crystal; symmetry; case; functional; remark; result; lab value
orthorhombic GaPt3Sr4; Pmm2; neutral Ga_{Pt} (next to 2 Ga), 32-atom cell; TASK; -; density of states N(E) averaged over approximately E_F ± 0.4 eV 0.345 states/eV per atom; -
orthorhombic BaCuGa2; Cmcm; (001)-oriented surface, 10.6 Å film; r2SCAN; doubtful; density of states N(E) averaged over approximately E_F ± 0.2 eV 0.431 states/eV per atom; -
cubic Pt; Fm-3m; Pb_{Pt}, 1 in 27; mBEEF; -; density of states N(E) averaged over approximately E_F ± 0.4 eV 1.271 states/eV per atom; -
tetragonal Ni2Si2Ti; P4/nmm; (100)-oriented surface, 5.4 Å film; PBEsol; -; density of states N(E) averaged over approximately E_F ± 0.2 eV 0.761 states/eV per atom; -
rhombohedral Br6Hg2NaRb; R-3; (11-20)-oriented surface, 10.7 Å film; HSE06; doubtful: the cells may differ in a second way, such as a distortion that only some of them made, so their differences needn't come from the stated change; EA 3.7 eV; -
AuCuPdSn2; -; (11-20) thin film, about 9 Å thick (on the ordered crystal's own axes); r2SCAN; -; work function φ 4.5 eV; -
rhombohedral GaInSb2; R3m; -; BEEF-vdW; -; density of states N(E) averaged over approximately E_F ± 0.4 eV 0.070 states/eV per atom; -
tetragonal OSU; P4/nmm; (100)-oriented surface, 9.4 Å film; SevenNet-l3i5 (machine-learned potential); -; surface formation energy 0.8 J/m²; -
Cs2KRbTe6; Cm; -; r2SCAN; -; ΔE_mix vs. Cmc21 CsRbTe3 and Cmc21 CsKTe3 0.635 meV/atom; -
MgO2; Pa-3; Li substituting for Mg, 1 in 16; r2SCAN; -; "total spin moment m_s of the cell 1 μB; largest atomic spin magnetic moment 0.070 μB"; -
tetragonal PSiTa; P4/nmm; (100)-oriented surface, 8.5 Å film; PBEsol; -; work function φ 4.7 eV; -
ZrGeO4; I41/a; Pb substituting for Ge, 1 in 4; vdW-DF3-opt1; -; "calculated largest eigenvalue gap in the neighborhood of the Fermi level 2.453 eV; calculated occupied-unoccupied gap 2.453 eV"; -
tetragonal CoFe6Pt; P4/mmm; -; PET-OMat-S (machine-learned potential); -; average volume per atom 12 A^3/atom; -
orthorhombic MgS2SeZn2; Imm2; (100)-oriented surface, 11.7 Å film; PBEsol; -; surface formation energy 0.5 J/m²; -
Au5Ag; Amm2; neutral H interstitial, 36-atom cell, Ag-rich; r2SCAN; -; defect formation energy 0.8 eV; -
rhombohedral CuIrS2; R-3m; (11-20)-oriented surface, 14.3 Å film; rev-vdW-DF2; doubtful: it includes the strain energy of another functional's geometry; surface formation energy 1.2 J/m²; -
rhombohedral MgO6WZn2; R3; neutral v_{W}, 40-atom cell, from the pure elements; r2SCAN; -; defect formation energy 17.1 eV; -
hexagonal As2GaY6; P-62m; -; r2SCAN; -; density of states N(E) averaged over approximately E_F ± 0.2 eV 1.274 states/eV per atom; -
monoclinic N2O6Pd; P21/c; nanosheet, 1 layer; r²SCAN+rVV10; -; EA 5.3 eV; -
tetragonal Ge5La8Sb; I-4; neutral v_{La} (3-fold site), 28-atom cell; r2SCAN; doubtful; density of states N(E) averaged over approximately E_F ± 0.4 eV 0.484 states/eV per atom; -
orthorhombic AsPd14Zn; Amm2; -; r2SCAN; -; "unit-cell parameter a 8.921 angstrom; length of lattice vector b 5.788 angstrom; c-axis lattice parameter 9.236 angstrom"; -
wurtz-kesterite GeLi2Se4Zn; -; Sb_{Se} (site 3 of 4), 1 in 16; LDA; -; "total spin moment m_s of the cell 1 μB; largest atomic spin magnetic moment 0.265 μB"; -
trigonal Al2AsGaN2; P3m1; Zn_{Al} (site 3 of 4), 1 in 16; r2SCAN; -; "unit-cell parameter a 3.369 angstrom; c-axis lattice parameter 17.02 angstrom; mean distance between the dopant and its 4 nearest neighbours 2.098 angstrom; change in average atomic volume 0.105 %"; -
Cd3Zn2Te5; I-4m2; (100) surface, 4.5 Å film; PBEsol; -; surface formation energy 0.2 J/m²; -
orthorhombic SrZn; Pnma; (001)-oriented surface, 12.4 Å film; PBEsol; -; surface formation energy 0.6 J/m²; -
monoclinic Pb4Se4SnTe; Cm; (010)-oriented surface, 4.3 Å film; HSE06; -; calculated minimum direct band gap 1.865 eV; bulk Pb4Se4SnTe (alloy, Fm-3m): band gap 0.14 eV (300 K, handbook value)
Zr2PdNiCu2Ga2; P-4m2; neutral Ni vacancy, 32-atom cell, from the pure elements; PBEsol; -; defect formation energy 1.1 eV; -
tetragonal Na2O4W; I41/amd; Nb_{W}, 1 in 4; LDA; -; "total spin moment m_s of the cell 1 μB; largest atomic spin magnetic moment 0.221 μB"; -
CuCo2Te4; I41/amd; neutral Te-on-Cu antisite, 28-atom cell, from the pure elements; r²SCAN-L; doubtful: it includes the strain energy of another functional's geometry; defect formation energy 2.8 eV; -
orthorhombic Mg2O3Zn; Ama2; (010)-oriented surface, 11.9 Å film; MS1; -; EA 3.1 eV; -
orthorhombic O3PdSr2; Immm; -; HSE06@PBE; -; calculated energy band gap 1.9 eV; -
tetragonal AgAl3; P4/nmm; (110)-oriented surface, 4.1 Å film; r2SCAN; -; "mean NN distance 2.810 angstrom; film thickness measured between the outermost atomic centers 2.083 angstrom; shortest nearest-neighbor distance 2.790 angstrom"; -